Simulation summary

self-consistent phonons (a learned potential corrected by PBEsol, on DFT's structure as the potential relaxed it when warm) run on CsZn4P3 [P4/mmm] finished: V(300 K) from SCPH with a PBEsol-corrected MLIP = 21.05 Å³ per atom, SCPH anharmonicity score at 300 K for the structure relaxed by a PBEsol-corrected machine-learned interatomic potential = 0.32; vs expt.: volume 21.56 Å³/atom (200 K, diffraction)